rhombohedral B$_2$PSb in R3m, No. 160 was studied in GGA-PBEsol, where its enthalpy of formation equals 0.12 eV per atom.

HfTiO4 in Pmn21 was studied in MACE-MPA-0 (machine-learned potential), where its enthalpy of formation equals -3.46 eV per atom. In experiments on HfTiO4 (orthorhombic alpha-PbO2 type, disordered, Pbcn), the formation enthalpy is -2034 kJ/mol, or -3.513 eV/atom (powder, 298 K, oxide-melt solution calorimetry with tabulated oxide enthalpies).

tetragonal LiRuBr$_4$ in I$\bar{4}$, No. 82 was studied in HSE, where its enthalpy of formation equals -0.67 eV per atom.

Within PET-OMat-S+D3(BJ) (machine-learned potential), GeAsSe in Pnna is found to have an enthalpy of formation of -0.12 eV per atom.

InAlWO₆ in No. 163 was studied in r²SCAN+D3(BJ)-ATM, where its enthalpy of formation equals -2.47 eV per atom.

monoclinic BiSbTe$_5$ in Cm, No. 8 was studied in rVV10, where its enthalpy of formation equals 0.00 eV per atom.

trigonal Zr$_4$TiHfN$_6$ in P3m1, No. 156 was studied in MS2 (remark: doubtful: it includes the strain energy of another functional's geometry), where its enthalpy of formation equals -1.85 eV per atom.

Within GGA-PBEsol, orthorhombic Nb$_3$VC$_2$N$_2$ in Pmm2, No. 25 is found to have an enthalpy of formation of -0.88 eV per atom.

Within HSE06+D3(BJ), trigonal HfSSe in P$\bar{3}$m1, No. 164 is found to have an enthalpy of formation of -1.71 eV per atom.

Within DFT-LDA, orthorhombic Mo$_2$RhCo in Pmmm, No. 47 (remark: doubtful: it includes the strain energy of another functional's geometry) is found to have an enthalpy of formation of -0.10 eV per atom.

orthorhombic InAl$_3$P$_2$Bi$_2$ in Cmm2, No. 35 was studied in GGA-PBEsol, where its enthalpy of formation equals -0.10 eV per atom.

Within DFT-LDA, tetragonal In$_2$SeI$_4$ in I4/mmm, No. 139 is found to have an enthalpy of formation of -0.48 eV per atom.

hexagonal Mg$_2$RhAl$_3$ in P6$_3$/mmc, No. 194 was studied in DFT-LDA (remark: doubtful: it includes the strain energy of another functional's geometry), where its enthalpy of formation equals -0.44 eV per atom.

rhombohedral Zr$_2$FeZn$_3$ in R$\bar{3}$m, No. 166 was studied in WC (remark: doubtful: it includes the strain energy of another functional's geometry), where its enthalpy of formation equals -0.27 eV per atom.

Within RPA@r²SCAN, hexagonal rubidium chloride in P6$_3$/mmc, No. 194 is found to have an enthalpy of formation of -2.22 eV per atom. In experiments on RbCl (Fm-3m), the formation enthalpy is -430.5 kJ/mol (298 K, thermochemical table).

Within GGA-PBEsol, orthorhombic Al$_3$PAsSb in C222, No. 21 is found to have an enthalpy of formation of -0.33 eV per atom.

Within HSE, rhombohedral calcium zirconate in R$\bar{3}$, No. 148 is found to have an enthalpy of formation of -3.42 eV per atom. Measurements on CaZrO3 (perovskite, Pnma) find a formation enthalpy of -1766.9 kJ/mol (298.15 K).

KRbSiF2Cl4 in Cm was studied in SevenNet-0 (machine-learned potential), where its enthalpy of formation equals -2.10 eV per atom.

orthorhombic BaPtCdSn$_2$ in Imm2, No. 44 was studied in r²SCAN, where its enthalpy of formation equals -0.66 eV per atom.

Within GGA-PBEsol, trigonal Cd$_2$Hg$_2$SSe$_3$ in P3m1, No. 156 is found to have an enthalpy of formation of -0.39 eV per atom.

Within r²SCAN+rVV10, triclinic MgHgPb$_2$As$_3$P in P1, No. 1 (remark: doubtful: it includes the strain energy of another functional's geometry) is found to have an enthalpy of formation of -0.05 eV per atom.

trigonal HfSn$_2$O$_6$ in P$\bar{3}$1m, No. 162 was studied in MACE-MPA-0+D3(BJ) (machine-learned potential), where its enthalpy of formation equals -2.45 eV per atom.

Within rMS-RPBEl, Y2CuZn in P4/mmm is found to have an enthalpy of formation of -0.31 eV per atom.

Within r²SCAN-L, hexagonal V$_4$GaSnC$_2$ in P$\bar{6}$m2, No. 187 is found to have an enthalpy of formation of -0.44 eV per atom.